{"formula": "PtCu5", "sg": "No. 65", "case": "[001] axis strained uniaxially by +2%", "xc": "PBEsol", "volume per atom [Å3/atom]": 12}
{"formula": "Ba2ZnS3", "sg": "No. 62", "case": "biaxially strained by -1% in the (001) plane", "experiment": "unstrained Ba2ZnS3 (Pnma): volume = 26.74 Å³/atom (diffraction)", "xc": "WC", "volume per atom [Å3/atom]": 25}
{"formula": "GeBiSbTe4", "sg": "No. 119", "xc": "PET-OMat-S (machine-learned potential)", "volume per atom [Å3/atom]": 33}
{"formula": "ScBa2Cu3O7", "sg": "No. 47", "case": "at a pressure of 8 GPa", "xc": "r2SCAN", "volume per atom [Å3/atom]": 12}
{"formula": "Sc2S2Se", "sg": "No. 164", "xc": "PBE+D3(BJ)", "volume per atom [Å3/atom]": 27}
{"formula": "SrSnS3", "sg": "No. 186", "xc": "MACE-MPA-0 (machine-learned potential)", "volume per atom [Å3/atom]": 26}
{"formula": "WGeSi", "sg": "No. 107", "case": "biaxially strained by +0.75% in the (100) plane", "xc": "PET-MAD-S 1.6 (machine-learned potential)", "volume per atom [Å3/atom]": 14}
{"formula": "PtPd3Si4", "sg": "No. 38", "xc": "MACE-MPA-0 (machine-learned potential)", "volume per atom [Å3/atom]": 14}
{"formula": "BiSbSe3", "sg": "No. 9", "case": "biaxially strained by +2% in the (100) plane", "xc": "WC", "volume per atom [Å3/atom]": 27}
{"formula": "Cd2HgTe3", "sg": "No. 119", "xc": "r2SCAN", "volume per atom [Å3/atom]": 35}
{"formula": "VCoSi", "sg": "No. 62", "experiment": "volume = 12.23 Å³/atom (293 K, diffraction)", "xc": "PBE", "volume per atom [Å3/atom]": 12}
{"formula": "BaAlGe", "sg": "No. 187", "case": "biaxially strained by +1.5% in the (0001) plane", "xc": "PBE+D3(BJ)", "volume per atom [Å3/atom]": 28}